r2SCAN run on Hf2ZrSiO8 [Pmm2] finished: atomic volume = 10.7 Å³ per atom
PBEsol+D3(BJ) run on B2 CsI, pressure: 4.5 GPa finished: calculated energy gap = 3.38 eV [expt.: CsI (Pm-3m) at ambient pressure: band gap = 6.1 eV (300 K, Tl-activated scintillator)]
PBEsol run on monoclinic Pb2ZrSnSe6 (lead zirconium tin selenide) [Cm] finished: calculated energy gap = 0.60 eV
PBE run on AuGaSTe [R3m] finished: a-axis lattice constant = 4.240 angstrom, cell parameter along the c axis = 20.67 angstrom, crystallographic density D_x = 6.599 g cm⁻³, mean NN distance = 2.432 angstrom
PBEsol run on orthorhombic Ta2O5 (tantalum oxide) [Pmmn] finished: hole effective mass m_h* harmonically averaged over directions = 2.181 m0
SCAN run on trigonal ZrReS3Te [P3m1] finished: density of states N(E) averaged over approximately E_F ± 0.2 eV = 0.800 states/eV per atom
LDA run on trigonal Ni-Zn-Sn compound NiZnSn2 [P-3m1], -2% (0001) biaxial strain finished: density of states at the Fermi level = 0.369 states/eV per atom, mean carrier speed at the Fermi energy = 9.220 10⁵ m/s, mean in-plane stress σ_∥ (positive = tensile) = -4.533 GPa
r2SCAN run on hexagonal InAlO3 (indium aluminum oxide) [P6_3/mmc], -1% (10-10) biaxial strain finished: atomic volume = 10.8 Å³ per atom
PBEsol run on trigonal Au-In-Ag-Sn compound Au4InAgSn6 [P3m1] finished: crystallographic density D_x = 10.16 g cm⁻³, mean NN distance = 2.814 angstrom, a-axis lattice constant = 4.406 angstrom, cell parameter along the c axis = 16.75 angstrom, average nearest-neighbor distance at the 8-coordinate In site = 2.995 angstrom
MACE-MPA-0 (machine-learned potential) run on rhombohedral BiRuO3 (bismuth ruthenium oxide) [R3c], +1.6% (0001) biaxial strain, out-of-plane dimension fixed finished: elastic strain energy = 6.936 meV/atom, mean in-plane stress σ_∥ (positive = tensile) = 5.192 GPa
PBE run on LaYAl2O6 [I-42m], -0.8% uniaxial strain along [100] finished: calculated minimum direct band gap = 3.631 eV
GW (G₀W₀@PBE) run on H2CdO2 [Cm] finished: calculated energy gap = 3.26 eV [expt.: H2CdO2 (P-3m1): band gap = 4.45 eV (nanostructure, 40 nm, optical absorption)]
r2SCAN run on hexagonal MoReS2Se2 [P-6m2] finished: net magnetization = 0.11 μB/atom
PBEsol run on cubic SrRuO3 finished: density of states N(E) averaged over approximately E_F ± 0.2 eV = 0.567 states/eV per atom, spin polarization near E_F = 7.16 %, largest local magnetic moment (spin contribution) = 0.796 Bohr magnetons [expt.: SrRuO3 (perovskite, Pnma): ordered moment = 1.4 μB (for Ru, neutron diffraction)]
PET-OMat-S+D3(BJ) (machine-learned potential) run on cubic CsRb3H4 (cesium rubidium hydride) [Pm-3m], +0.75% axial strain in the [110] direction finished: elastic strain energy = 0.083 meV/atom, uniaxial stress (+ tensile, − compressive) = 0.131 GPa
r2SCAN run on rhombohedral MnSnSe3 (manganese tin selenide) [R3] finished: density of states N(E) averaged over approximately E_F ± 0.2 eV = 0.424 states/eV per atom, spin polarization near E_F = 38.67 %, largest local magnetic moment (spin contribution) = 4.247 Bohr magnetons
PET-OMat-S (machine-learned potential) run on tetragonal TiTaN2 (titanium tantalum nitride) [P4/mmm], +2% (001) biaxial strain finished: elastic strain energy = 16.15 meV/atom, mean in-plane stress σ_∥ (positive = tensile) = 12.19 GPa
GW (G₀W₀@PBEsol) run on trigonal ScInBN3 [P3m1] finished: calculated minimum direct band gap = 2.326 eV
LDA run on trigonal Zr2S3Se [P3m1] finished: calculated energy gap = 0.22 eV
HSE06 run on monoclinic Hf3SiGe2O12 [P2] finished: calculated energy gap = 5.99 eV
PBEsol run on ZrTiSn2Se8, sheet finished: effective mass of electrons = 0.97 m0
MACE-MPA-0+D3(BJ) (machine-learned potential) run on trigonal Mo2S3Te [P-3m1], P3m1 configuration, 5% heteroatomic pairs finished: relative energy vs. the P3m1 ordering with 20% heteroatomic pairs = 1.736 meV/atom
MACE-MPA-0 (machine-learned potential) run on CuGa2SiN4 [P-6m2] finished: isotropic shear modulus μ (Hill approximation) = 57.65 GPa, E_VRH = 155.3 GPa, elastic constant C11 = 310.6 GPa, elastic constant C12 = 204.2 GPa, elastic constant C13 = 84.90 GPa, elastic constant C33 = 220.8 GPa
PBEsol run on RuNi2Sn [Fm-3m] finished: a-axis lattice constant = 5.972 angstrom, crystallographic density D_x = 10.51 g cm⁻³, mean NN distance = 2.586 angstrom
PBE+D3(BJ) run on orthorhombic GaB3N3As [Pmm2] finished: atomic volume = 12.3 Å³ per atom
rSCAN run on Ge3Si5C4 [P3m1], at 1.5 GPa finished: density of states N(E) averaged over approximately E_F ± 0.4 eV = 0.202 states/eV per atom
PBEsol run on orthorhombic Rb5Cl3Br2 [Immm], -0.5% (001) biaxial strain (remark: doubtful) finished: hole effective mass m_h* harmonically averaged over directions = 1.859 m0
GFN1-xTB (tight binding) run on GaAlAs2 [Cm], P1 order finished: atomic volume = 22.8 Å³ per atom
PBE run on ScGaAlN3 [P3m1] finished: elastic Debye temperature θ_D = 771.6 K
PBE run on orthorhombic WHf3Si4 (tungsten hafnium silicide) [Pmm2] finished: atomic volume = 17.2 Å³ per atom
GFN1-xTB (tight binding) run on InGa5As6 [R3] finished: lowest ω_opt(Γ) (< 0 if imaginary) = 39.93 1/cm
SevenNet-0 (machine-learned potential) run on A15 Zr3Sn [Pm-3n] finished: atomic volume = 22.6 Å³ per atom [expt.: volume = 22.31 Å³/atom (diffraction)]